Compound	Space group	Method	Remark	Result	experimental value
Ta$_6$NiAl	Pm$\bar{3}$	PET-OMat-S (machine-learned potential)	-	incompressibility 174 GPa	-
Ba2BiTaO6	Pmm2	MS2	-	average volume per atom 17.6 Å³/atom	-
C$_{26}$H$_{26}$S$_2$	P$\bar{1}$	rVV10	-	average volume per atom 9.1 Å³/atom	volume 9.44 Å³/atom (120 K, diffraction)
Ca3Zn2As4	C2/m	WC	doubtful: it includes the strain energy of another functional's geometry	formation enthalpy -0.85 eV/atom	-